Calculated properties

In3GaPAs3 in #8 | HSE06 | calculated E_g (direct): 0.613 eV
Hf2Zr2TiSe10 (hafnium zirconium titanium selenide) in #8 | r2SCAN | calculated E_g (direct): 0.403 eV
wurtzite magnesium sulfide in #186, (11-20) surface plane, d_slab = 14.1 Å | r2SCAN | calculated E_g (direct): 4.124 eV
Mg2Zn3S4Se in #44, (100) surface plane, d_slab = 7.8 Å | PBEsol | calculated E_g (direct): 2.507 eV
lutetium orthovanadate (LuVO4), (001) film, thickness ≈ 8 Å, indices referred to the ordered cell, S substituted for the outermost O | HLE16 | calculated E_g (direct): 0.651 eV
Cd2Zn3STe4 in #160 | HISS | calculated E_g (direct): 1.369 eV | hole effective mass (harmonic mean over directions): 0.294 m_0
Zn5S3Se2 in Imm2, (100) surface, 7.7 Å film | HSE06 | calculated E_g (direct): 3.366 eV
tin monosulfide (SnS) in #19, (010) surface plane, d_slab = 8.9 Å | HSE06 | calculated E_g (direct): 1.661 eV; vs measured: bulk SnS (orthorhombic puckered-layer (Pmcn), Pnma): smallest direct gap 1.28 eV (300 K, polarized reflection/transmission)
cubic zinc peroxide, (110) surface plane, d_slab = 3.4 Å | PBEsol | calculated E_g (direct): 1.752 eV
HfSeTe in #6 | HSE06+D3(BJ) (remark: doubtful) | calculated E_g (direct): 0.305 eV
SnSi8C in #8, (010) surface plane, d_slab = 3.7 Å | PBEsol | calculated E_g (direct): 1.020 eV
Bi2SeO6 in #68, (110) surface plane, d_slab = 10.7 Å | PBEsol | calculated E_g (direct): 2.584 eV
Cd2SeTe in I-42d, (110) surface, 8.9 Å film | HSE06 | calculated E_g (direct): 2.186 eV
NaLiZnSe2 (sodium lithium zinc selenide) in #12, (010) surface plane, d_slab = 8.1 Å | PBEsol | calculated E_g (direct): 1.915 eV
CdHg2Zn2Te5 (cadmium mercury zinc telluride) in #160, (010) surface plane, d_slab = 8.9 Å | HSE06 | calculated E_g (direct): 1.860 eV
InGa3Al2N6 (indium gallium aluminum nitride) in #5 | HISS+SOC | calculated E_g (direct): 3.933 eV
Ca5MgS6 (calcium magnesium sulfide) in #12, (010) surface plane, d_slab = 5.9 Å | GW (G0W0@r2SCAN) | calculated E_g (direct): 3.887 eV
CsCaInBr6 (cesium calcium indium bromide) in #149 | r2SCAN-L | calculated E_g (direct): 3.199 eV
MgCd2Sn2Se5 in R3m, (11-20) surface, 8.1 Å film | r2SCAN | calculated E_g (direct): 1.056 eV
CoPSe in P21/c, (100) surface, 16.6 Å film | HSE06 | calculated E_g (direct): 1.409 eV
Mg2Zn3S3Te2 in R3m, (11-20) surface, 8.2 Å film | HSE06 | calculated E_g (direct): 3.033 eV
K2AgVS4 in Fddd | HSE06 | calculated E_g (direct): 2.483 eV
Mo5Se8Te2 in #8, sheet, thickness 1 layer | HSE06 | calculated E_g (direct): 1.851 eV
SnGeS3 in P21/c | HSE06@PBE | calculated E_g (direct): 2.370 eV; vs measured: band gap 2.23 eV